Simulation summary

Cs3La3Te5S in Cm; GGA-PBEsol; formation energy -1.52 eV per atom
SnCo3Ta2 in P63/mmc, #194; HSE06; density of states within about 0.4 eV of the Fermi level 0.689 states/eV per atom
dimagnesium silicide in Pnma, #62; PET-OMAD-S (machine-learned potential); formation energy -0.12 eV per atom; vs lab value: Mg2Si (Fm-3m): formation enthalpy = -67 kJ/mol
BaSrBiF2 in I4mm, neutral Ba vacancy, 25-atom cell; GGA-PBEsol; density of states within about 0.4 eV of the Fermi level 0.206 states/eV per atom